DFT results

compound & space group & system & observed & theory & remark & result \\
\hline
Sn5SiN8 & R-3m & on the lattice of Sn5GeN8 & - & GLLB-SC & - & average electron effective mass 0.13 mₑ \\
NiCu4Al2 & R-3m & - & - & WC & - & computed bandgap energy 0.00 eV \\
SrRhNiBiSb & P4/nmm & - & - & DFT (r2SCAN) & - & a-axis length 4.616 angstrom; unit-cell parameter c 10.43 angstrom; ρ_calc 8.666 g cm⁻³; ⟨dNN⟩ 2.753 angstrom; minimum first-shell distance around Bi 2.693 angstrom; maximum first-shell bond length around bismuth 2.693 angstrom \\
C4H12Si & Pnma & pressure: 4 GPa & - & r2SCAN+rVV10 & - & computed bandgap energy 6.90 eV \\
CrMn2Co & Fm-3m & under biaxial strain of +0.8% in the (110) plane & - & PET-OMat-S (machine-learned potential) & - & elastic strain energy 1.387 meV atom⁻¹; half-trace of the in-plane stress tensor (compression negative) 2.345 GPa \\
AlGaS2Se & Cmc21 & - & - & HSE06+D3 & doubtful & average electron effective mass 0.41 mₑ \\
TiPt3Li2 & Cmmm & in the TiPt3Au2 lattice & - & DFT (r2SCAN) & - & ⟨dNN⟩ 2.773 angstrom; average distance from the Li site to its 12 nearest neighbors 2.818 angstrom \\
La3Cu & P4/mmm & - & - & PET-OMat-S (machine-learned potential) & - & bulk modulus K 31 GPa \\
ZrTiNi2Si2 & R3m & - & - & DFT (PBEsol) & - & atomic volume 15.0 Å3/atom \\
Zr2Co3Ni & R-3m & - & - & EAM (force field) & - & atomic volume 13.8 Å3/atom \\
Mg2PSb3 & Cmc21 & - & - & PET-MAD-S 1.6 (machine-learned potential) & without LO-TO splitting & maximum zone-center phonon frequency (no LO-TO splitting) 336 cm⁻¹ \\
Fe3Ir2PdNi6 & Pmm2 & under biaxial strain of -2.4% in the (001) plane & - & DFT (PBEsol) & - & maximum first-shell bond length around nickel 2.633 angstrom; (001) out-of-plane strain 2.645 % \\
Ti5Pt4NiGe5 & R3m & - & - & PET-OMat-S (machine-learned potential) & without LO-TO splitting & maximum zone-center phonon frequency (no LO-TO splitting) 309 cm⁻¹ \\
C10H10O4Te2 & P-1 & pressure: 1 GPa & - & G0W0+BSE & - & binding energy of the first direct exciton 0.965 eV; spectral position of the lowest-energy bright exciton 3.800 eV; index of refraction at 589 nm (excitons included) 1.965 \\
Fe4CoPt3 & P4/mmm & - & - & EAM (force field) & without LO-TO splitting & maximum zone-center phonon frequency (no LO-TO splitting) 294 cm⁻¹ \\
La5As3 & P63/mcm & - & - & SevenNet-0 (machine-learned potential) & doubtful: it relaxed to a cell whose proportions differ from the given one's by over 8% & atomic volume 29.1 Å3/atom \\
Ni4Se & P-421c & - & - & SevenNet-0 (machine-learned potential) & - & E_f 0.07 eV per atom \\
MnB2SiO6 & R-3 & - & - & PET-OMat-S (machine-learned potential) & - & G_VRH 84.34 GPa; aggregate Young's modulus Y (VRH) 214.9 GPa; elastic stiffness constant C11 383.3 GPa; elastic stiffness constant C12 102.9 GPa; elastic stiffness constant C13 82.00 GPa; elastic stiffness constant C33 200.1 GPa \\
Al4SnGeTe2 & I-4 & under uniaxial strain of -2.4% in the [110] direction & - & DFT (r2SCAN) & doubtful & average electron effective mass 0.23 mₑ \\
C2Cl4N3As & Cmcm & in the C2Cl4N3P lattice & - & DFT-LDA & - & reciprocal of the direction-averaged inverse hole effective mass 1.799 mₑ \\
K2TaNbO6 & Fm-3m & - & - & DFT (r2SCAN) & - & E_f -2.85 eV per atom \\
C7H3F2N & P21/m & pressure: 2 GPa & - & r2SCAN+D3(BJ) & doubtful & reciprocal of the direction-averaged inverse hole effective mass 2.489 mₑ \\
MgCdZn2O4 & Pmm2 & - & - & B3PW91 & - & computed bandgap energy 2.60 eV \\
α-AlH3 & - & pressure: 5 GPa & AlH3 (R-3c) at ambient pressure: optical gap 3.72 eV (powder, UV-vis diffuse reflectance absorption edge) & GW (G0W0 from PBEsol) & - & computed bandgap energy 4.58 eV \\